formula & space group & case & functional & result & expt. \\
\hline
tetragonal Sr₂ZnN₂ & I4/mmm, no. 139 & (001) plane strained biaxially by +1.5% & vdW-DF-C09 & E_strain 4.126 meV atom⁻¹; mean in-plane stress σ_∥ (positive = tensile) 2.408 GPa & - \\
rhombohedral carbon & R3̄m, no. 166 & (0001) plane strained biaxially by -4.5% & r2SCAN+rVV10 & E_strain 160.8 meV atom⁻¹; mean in-plane stress σ_∥ (positive = tensile) -71.85 GPa & - \\
tetragonal CaRu₂P₂ & I4/mmm, no. 139 & - & MACE-MPA-0 (machine-learned potential) & volume 16.4 Å³/atom & - \\
A15 Nb3Ga & Pm-3n & on the lattice of Nb3Sb & r²SCAN & N(E) within ~0.2 eV of E_F 1.529 states/eV per atom & - \\
Hf3ZrN4 & P-6m2 & - & SevenNet-0 (machine-learned potential) & formation energy per atom -1.74 eV per atom & - \\
NaCl-type scandium antimonide & - & at 3 GPa & PET-OMAD-S (machine-learned potential) & volume 23.5 Å³/atom & ScSb (Fm-3m) at ambient pressure: volume 25.14 Å³/atom (diffraction) \\
beta-sodium azide & - & - & LDA & C44 -9.63 GPa & - \\
scheelite strontium tungstate & I4₁/a, no. 88 & - & LDA & volume 13.7 Å³/atom & - \\